First-principles data

formula & symmetry & case & theory & remark & cell volume per atom [Å³/atom] & observed \\
\hline
mercury lead magnesium selenide (HgPbMg$_2$Se$_4$) & P3m1, trigonal & (2+2) SL & r²SCAN & - & 30.0 & - \\
gallium scandium aluminum arsenide (Ga$_2$ScAlAs$_4$) & Pc, monoclinic & (2+2) SL & GGA-PBE & - & 25.2 & - \\
Sr-Na-In-Hg compound SrNaInHg & P4/mmm, tetragonal & (2+2) SL & r²SCAN & - & 29.1 & - \\
Fe-Pt-Cu-Ni compound Fe$_2$Pt$_4$CuNi & Pmma, orthorhombic & (2+2) SL & MACE-MPA-0 (machine-learned potential) & - & 13.9 & - \\
SnZrHfSiO$_8$ & I-4m2, tetragonal & (1+1) SL & MACE-MPA-0 (machine-learned potential) & - & 12.5 & - \\
marcasite iron disulfide & - & - & PET-OMat-S+D3(BJ) (machine-learned potential) & - & 13.2 & volume 13.61 Å³/atom (diffraction) \\
ordered Hf$_{0.5}$Ti$_{0.5}$N & C2/m, monoclinic & - & DFT-LDA & - & 10.2 & - \\
niobium gallium antimonide (Nb$_6$GaSb) & P-4m2, tetragonal & (2+2) SL & PET-OMAD-S (machine-learned potential) & - & 17.4 & - \\
Ga$_3$In$_3$P$_2$As$_2$Sb$_2$ & Pmn2$_1$, orthorhombic & (2+2) SL & r²SCAN & - & 26.6 & - \\
MnCoPtNi & P4/mmm & - & PET-OMat-S (machine-learned potential) & - & 12.6 & - \\
V$_2$ZrHfSi$_2$Ge$_2$ & Pmm2, orthorhombic & (2+2) SL & DFT-LDA & - & 15.6 & - \\
Li2BrCl & R-3m & 1 + 1 superlattice & r²SCAN & - & 18.6 & - \\
Fe2Co2NiPd & P3m1 & 2 + 2 superlattice & EAM (force field) & - & 12.0 & - \\
ZnHgSSe & P3m1, trigonal & - & DFT-LDA & - & 23.2 & - \\
TaNb5C3N3 & P-62m & 2 + 2 superlattice & SevenNet-0 (machine-learned potential) & - & 11.2 & - \\
Tl$_2$TeCl$_6$ & Fm-3m, cubic & - & PET-OMat-S (machine-learned potential) & - & 31.1 & volume 28.68 Å³/atom (diffraction) \\
GaAlAsP & P-4m2 & 4 + 4 superlattice & GFN1-xTB (tight binding) & - & 22.2 & - \\
tantalum niobium vanadium carbide (TaNbVC$_2$) & R3m, rhombohedral & - & r²SCAN & - & 12.0 & - \\
platinum & - & - & PW91 & - & 15.7 & volume 15.08 Å³/atom (diffraction) \\
Ga$_2$In$_2$P$_2$SbAs & Pmm2, orthorhombic & (2+2) SL & MACE-MPA-0 (machine-learned potential) & - & 26.5 & - \\
HfZr3N4 & Cmmm & - & GGA-PBEsol & - & 11.7 & - \\
Hf-Zr-Al-Sn compound Hf$_3$Zr$_3$AlSn & R-3, rhombohedral & (2+2) SL & r²SCAN & - & 21.4 & - \\
wurtzite mercury telluride & P6$_3$mc, hexagonal & - & PBE+D3 & doubtful & 35.3 & HgTe (F-43m): volume 33.85 Å³/atom (diffraction) \\
Mg$_3$AsP & P-3m1, trigonal & (2+2) SL & MACE-MPA-0 (machine-learned potential) & - & 20.8 & - \\
NiMnSeTe & P3m1, trigonal & - & DFT-LDA & - & 17.3 & - \\
TiSnO4 & P-421m & 2 + 2 superlattice & GGA-PBE & - & 11.6 & - \\
Ti$_2$SiPb & Pmmm, orthorhombic & - & GGA-PBE & doubtful: the cell's symmetry or starting geometry may have kept it from a lower structure & 18.3 & - \\
α-ZrSi & Pnma & - & GGA-PBEsol & - & 17.3 & volume 17.41 Å³/atom (diffraction) \\
C15 Co$_2$Hf & - & - & GGA-PBE & - & 13.6 & volume 13.68 Å³/atom (diffraction) \\
Zr-Ti-Ta-W compound ZrTiTa$_2$W$_2$ & Pmna, orthorhombic & (2+2) SL & EAM (force field) & - & 18.8 & - \\
Lu2PBi & R-3m & - & GGA-PBEsol & - & 24.1 & - \\
Zn$_4$S$_2$TeSe & P-4m2, tetragonal & (2+2) SL & Stillinger-Weber (force field) & - & 23.0 & - \\